Within DD-RSH-CAM, MgZnO2 (R3m) is found to have a calculated minimum direct energy gap of 5.008 eV. Experimentally, MgZnO2 (alloy, P63mc) has a band gap of 4.5 eV (film). Within rVV10, romarchite (SnO) (-1% uniaxial strain along [110]) is found to have an E_strain of 0.887 meV atom⁻¹ and a uniaxial stress (tension positive) of -1.541 GPa. Ca2PtBi3 (R32) was studied in BEEF-vdW (remark: doubtful: this method may have relaxed the cell to another structure than the given one), where its average DOS within approximately ±0.4 eV of the Fermi level equals 0.615 states/eV per atom. Within HSE06+BSE, Cs3TaS2Se2 (Fmm2) is found to have an E_B of the lowest-lying direct exciton of 1.321 eV and an excitation energy of the lowest-lying bright excitonic state of 2.372 eV. MgHfNi2 (Fm-3m) was studied in SevenNet-0 (machine-learned potential), where its polycrystalline longitudinal sound velocity equals 4.502 km s⁻¹, its polycrystalline transverse sound velocity equals 1.773 km s⁻¹ and its Debye characteristic temperature from elastic data equals 243.2 K. NaCd2ScSe3S (Cm) was studied in PBEsol, where its lowest ω_opt(Γ) (< 0 if imaginary) equals 41.98 1/cm, its average ε_∞ equals 5.737 and its directionally averaged long-wavelength refractive index equals 2.395. AgPdIn2Bi2 (F222) was studied in PET-OMat-S (machine-learned potential), where its formation energy per atom equals -0.11 eV per atom. Within SevenNet-0+D3(BJ) (machine-learned potential), In2Ga2Se3Te (Cm) (+1% biaxial strain in the (100) plane) is found to have an atomic volume of 28.8 A^3/atom. Within PET-OMat-S (machine-learned potential), Ni2CuAl (I4/mmm) (-0.5% biaxial strain in the (001) plane) is found to have an E_strain of 0.288 meV atom⁻¹ and a mean biaxial stress (tension positive) of -0.792 GPa. Within HISS, Ba2Cu (I4/mmm) (on the lattice of Ba2Ag) (remark: without LO-TO splitting) is found to have a top zone-centre optical mode of 85 1/cm. Fr2MnI2Cl4 (I4/mmm) was studied in HSE06, where its m_e* equals 0.68 m0. Within PET-OMAD-S (machine-learned potential), MgBeSbH (P3m1) is found to have a lowest ω_opt(Γ) (< 0 if imaginary) of 113.3 1/cm. Within optB88-vdW, GaAl3AsSb3 (P3m1) is found to have an atomic volume of 29.1 A^3/atom. WSe3 (P21/c) was studied in PBEsol, where its average DOS within approximately ±0.4 eV of the Fermi level equals 0.405 states/eV per atom. Within EAM (force field), Ti3Al5 (Fmm2) (remark: doubtful: it relaxed to a cell whose proportions differ from the given one's by over 8%; without LO-TO splitting) is found to have a top zone-centre optical mode of 283 1/cm. Co3Al (Fm-3m) was studied in PBEsol, where its atomic volume equals 11.0 A^3/atom.